Simulation summary

Ta2Mo5C3N4 (space group P-6m2) was studied in DFT-PBEsol, where its elastic constant C33 equals 804.7 GPa, its elastic constant C44 equals 165.2 GPa and its Poisson's ratio (Hill average) equals 0.258.

Within DFT-PBEsol, AgRhCa2N (space group P4/mmm) is found to have an elastic constant C33 of 335.4 GPa, an elastic constant C44 of 33.71 GPa, a Poisson's ratio (Hill average) of 0.276, a longitudinal speed of sound in a polycrystal of 5.105 km/s, a transverse speed of sound in a polycrystal of 2.842 km/s and an elastic Debye temperature of 355.4 K.

Al3CuMg3Ge2 (space group P-62m) was studied in PBEsol+D3(BJ), where its elastic constant C33 equals 156.1 GPa, its elastic constant C44 equals 45.30 GPa, its Poisson's ratio (Hill average) equals 0.247, its longitudinal speed of sound in a polycrystal equals 6.069 km/s, its transverse speed of sound in a polycrystal equals 3.517 km/s and its elastic Debye temperature equals 456.3 K.

Within DFT-PBEsol, Rh2MoTi3 (space group P4/mmm) is found to have an elastic constant C33 of 340.3 GPa, an elastic constant C44 of 53.74 GPa, a Poisson's ratio (Hill average) of 0.365, a longitudinal speed of sound in a polycrystal of 5.788 km/s, a transverse speed of sound in a polycrystal of 2.672 km/s and an elastic Debye temperature of 365.7 K.

Within DFT-PBEsol, VWO4 (space group I4_1md) is found to have an elastic constant C33 of 374.1 GPa, an elastic constant C44 of 126.9 GPa and a Poisson's ratio (Hill average) of 0.311.

Within rVV10, TaHf4Se10 (space group P-3m1) is found to have an elastic constant C33 of 45.64 GPa, an elastic constant C44 of 12.06 GPa and a Poisson's ratio (Hill average) of 0.234.

Within DFT (r2SCAN), NbCs2Cl4Br2 (space group I4/mmm) is found to have an elastic constant C33 of 17.07 GPa, an elastic constant C44 of 8.06 GPa, a Poisson's ratio (Hill average) of 0.276, a longitudinal speed of sound in a polycrystal of 2.375 km/s, a transverse speed of sound in a polycrystal of 1.320 km/s and an elastic Debye temperature of 137.2 K.

Bi2AuCa (space group P4/nmm) was studied in DFT-PBEsol, where its elastic constant C33 equals 76.70 GPa, its elastic constant C44 equals 14.26 GPa, its Poisson's ratio (Hill average) equals 0.370, its longitudinal speed of sound in a polycrystal equals 2.682 km/s, its transverse speed of sound in a polycrystal equals 1.219 km/s and its elastic Debye temperature equals 138.3 K.

Within DFT-PBEsol, Co3Al4 (space group R-3m) is found to have an elastic constant C33 of 278.8 GPa, an elastic constant C44 of 80.90 GPa, a Poisson's ratio (Hill average) of 0.258, a longitudinal speed of sound in a polycrystal of 7.253 km/s, a transverse speed of sound in a polycrystal of 4.144 km/s and an elastic Debye temperature of 588.5 K.

Mg2Al2Se3Te2 (space group P-3m1) was studied in rVV10, where its elastic constant C33 equals 55.16 GPa, its elastic constant C44 equals 12.28 GPa and its Poisson's ratio (Hill average) equals 0.272.

scheelite-type MoSrO4 (space group I4_1/a) was studied in DFT (r2SCAN), where its elastic constant C33 equals 108.5 GPa, its elastic constant C44 equals 36.40 GPa, its Poisson's ratio (Hill average) equals 0.290, its longitudinal speed of sound in a polycrystal equals 5.090 km/s, its transverse speed of sound in a polycrystal equals 2.766 km/s and its elastic Debye temperature equals 375.4 K. Experiment gives it a C33 of 104.19 GPa (single crystal), a C44 of 34.9 GPa (ultrasound velocities), a Poisson's ratio of 0.278 (298 K, Hill average from single-crystal elastic constants, ultrasonic pulse), a longitudinal speed of sound of 5.106 km/s (298 K, Hill average from single-crystal elastic constants, ultrasonic pulse), a transverse speed of sound of 2.712 km/s (Hill average from single-crystal elastic constants, ultrasonic pulse) and a Debye temperature of 373 K (calorimetric, relaxation calorimetry).

Within DFT-PBEsol, Bi3Au3Ba (space group P6_3/m) is found to have an elastic constant C33 of 92.04 GPa, an elastic constant C44 of 22.37 GPa, a Poisson's ratio (Hill average) of 0.360, a longitudinal speed of sound in a polycrystal of 2.512 km/s, a transverse speed of sound in a polycrystal of 1.174 km/s and an elastic Debye temperature of 130.3 K.

Within DFT-PBEsol, W5Ta2 (space group R-3m) is found to have an elastic constant C33 of 439.0 GPa, an elastic constant C44 of 136.6 GPa, a Poisson's ratio (Hill average) of 0.306, a longitudinal speed of sound in a polycrystal of 4.948 km/s, a transverse speed of sound in a polycrystal of 2.615 km/s and an elastic Debye temperature of 344.3 K.

Within DFT-PBEsol, AuCo2Sc4 (space group R-3m) is found to have an elastic constant C33 of 147.3 GPa, an elastic constant C44 of 55.97 GPa, a Poisson's ratio (Hill average) of 0.335, a longitudinal speed of sound in a polycrystal of 4.798 km/s, a transverse speed of sound in a polycrystal of 2.389 km/s and an elastic Debye temperature of 307.5 K.

Within DFT-PBEsol, Al3Ni2CoZr3 (space group P-62m) is found to have an elastic constant C33 of 165.1 GPa, an elastic constant C44 of 89.59 GPa, a Poisson's ratio (Hill average) of 0.341, a longitudinal speed of sound in a polycrystal of 5.917 km/s, a transverse speed of sound in a polycrystal of 2.910 km/s and an elastic Debye temperature of 390.2 K.

Ti2WP2 (space group P4/mbm) was studied in hybrid DFT (HSE06), where its elastic constant C33 equals 312.6 GPa, its elastic constant C44 equals 131.4 GPa, its Poisson's ratio (Hill average) equals 0.253, its longitudinal speed of sound in a polycrystal equals 6.639 km/s, its transverse speed of sound in a polycrystal equals 3.817 km/s and its elastic Debye temperature equals 525.4 K.

GaSc4GeC2 (space group P-6m2) was studied in DFT-PBEsol, where its elastic constant C33 equals 207.1 GPa, its elastic constant C44 equals 56.64 GPa, its Poisson's ratio (Hill average) equals 0.233, its longitudinal speed of sound in a polycrystal equals 6.551 km/s, its transverse speed of sound in a polycrystal equals 3.868 km/s and its elastic Debye temperature equals 500.9 K.

Within DFT-PBEsol, Al5Ni4Nb (space group P4/mmm) is found to have an elastic constant C33 of 220.0 GPa, an elastic constant C44 of 125.8 GPa, a Poisson's ratio (Hill average) of 0.282, a longitudinal speed of sound in a polycrystal of 6.831 km/s, a transverse speed of sound in a polycrystal of 3.766 km/s and an elastic Debye temperature of 536.6 K.

La4N2O (space group R-3m) was studied in DFT-PBEsol, where its elastic constant C33 equals 92.10 GPa, its elastic constant C44 equals 6.94 GPa and its Poisson's ratio (Hill average) equals 0.356.

Zn4CaSi3 (space group P4/mmm) was studied in HSE12s, where its elastic constant C33 equals 132.9 GPa, its elastic constant C44 equals 56.79 GPa and its Poisson's ratio (Hill average) equals 0.258.

Cs2GeBrCl4I (space group I4mm) was studied in DFT (r2SCAN), where its elastic constant C33 equals 13.18 GPa, its elastic constant C44 equals 8.06 GPa, its energy of mixing from Cs2GeCl5I and Cs2GeBr5I in the I4mm structure equals 0.445 meV/atom, its Poisson's ratio (Hill average) equals 0.268, its longitudinal speed of sound in a polycrystal equals 2.311 km/s and its transverse speed of sound in a polycrystal equals 1.302 km/s.

CrW8 (space group I4/mmm) was studied in DFT-PBEsol, where its elastic constant C33 equals 532.3 GPa, its elastic constant C44 equals 141.0 GPa, its Poisson's ratio (Hill average) equals 0.294, its longitudinal speed of sound in a polycrystal equals 5.295 km/s, its transverse speed of sound in a polycrystal equals 2.857 km/s and its elastic Debye temperature equals 382.9 K.

Within DFT-PBEsol, Pd7Rh2 (space group P-31m) is found to have an elastic constant C33 of 355.6 GPa, an elastic constant C44 of 65.03 GPa, a Poisson's ratio (Hill average) of 0.352, a longitudinal speed of sound in a polycrystal of 5.120 km/s, a transverse speed of sound in a polycrystal of 2.449 km/s and an elastic Debye temperature of 337.8 K.

Zr6GaSb2 (space group P-62m) was studied in DFT (r2SCAN), where its elastic constant C33 equals 157.7 GPa, its elastic constant C44 equals 71.59 GPa, its Poisson's ratio (Hill average) equals 0.274, its longitudinal speed of sound in a polycrystal equals 5.276 km/s, its transverse speed of sound in a polycrystal equals 2.944 km/s and its elastic Debye temperature equals 348.0 K.

Within DFT-PBEsol, SnCuZr (space group P6_3mc) is found to have an elastic constant C33 of 163.7 GPa, an elastic constant C44 of 80.68 GPa, a Poisson's ratio (Hill average) of 0.256, a longitudinal speed of sound in a polycrystal of 5.046 km/s, a transverse speed of sound in a polycrystal of 2.888 km/s and an elastic Debye temperature of 362.8 K.

Sr2Ag6Sn (space group P-3m1) was studied in DFT-PBEsol, where its elastic constant C33 equals 80.07 GPa, its elastic constant C44 equals 9.00 GPa, its Poisson's ratio (Hill average) equals 0.437, its longitudinal speed of sound in a polycrystal equals 3.122 km/s, its transverse speed of sound in a polycrystal equals 1.046 km/s and its elastic Debye temperature equals 126.1 K.

Within hybrid DFT (HSE06), ZnAu2Pt (space group P4mm) is found to have an elastic constant C33 of 171.8 GPa, an elastic constant C44 of 51.06 GPa and a Poisson's ratio (Hill average) of 0.386.

CdAg2SiTe4 (space group I-42m) was studied in DFT-PBEsol, where its elastic constant C33 equals 58.88 GPa, its elastic constant C44 equals 21.14 GPa, its Poisson's ratio (Hill average) equals 0.355, its longitudinal speed of sound in a polycrystal equals 3.396 km/s, its transverse speed of sound in a polycrystal equals 1.612 km/s and its elastic Debye temperature equals 172.4 K.

SrMgCu2Zn2 (space group P-3m1) was studied in DFT-PBEsol, where its elastic constant C33 equals 80.45 GPa, its elastic constant C44 equals 20.48 GPa, its Poisson's ratio (Hill average) equals 0.289, its longitudinal speed of sound in a polycrystal equals 4.226 km/s, its transverse speed of sound in a polycrystal equals 2.302 km/s and its elastic Debye temperature equals 286.6 K.

Within DFT-PBEsol, InSr3O (space group P6_3/mmc) is found to have an elastic constant C33 of 84.02 GPa, an elastic constant C44 of 1.94 GPa and a Poisson's ratio (Hill average) of 0.359.

Within DFT-PBEsol, Sn3Mg6Ba2 (space group P-62m) is found to have an elastic constant C33 of 77.10 GPa, an elastic constant C44 of 26.11 GPa, a Poisson's ratio (Hill average) of 0.215, a longitudinal speed of sound in a polycrystal of 4.170 km/s, a transverse speed of sound in a polycrystal of 2.513 km/s and an elastic Debye temperature of 269.7 K.

Au2SiTe4 (space group I-42m) was studied in DFT-PBEsol, where its elastic constant C33 equals 62.73 GPa, its elastic constant C44 equals 16.36 GPa, its Poisson's ratio (Hill average) equals 0.379, its longitudinal speed of sound in a polycrystal equals 2.557 km/s, its transverse speed of sound in a polycrystal equals 1.128 km/s and its elastic Debye temperature equals 123.8 K.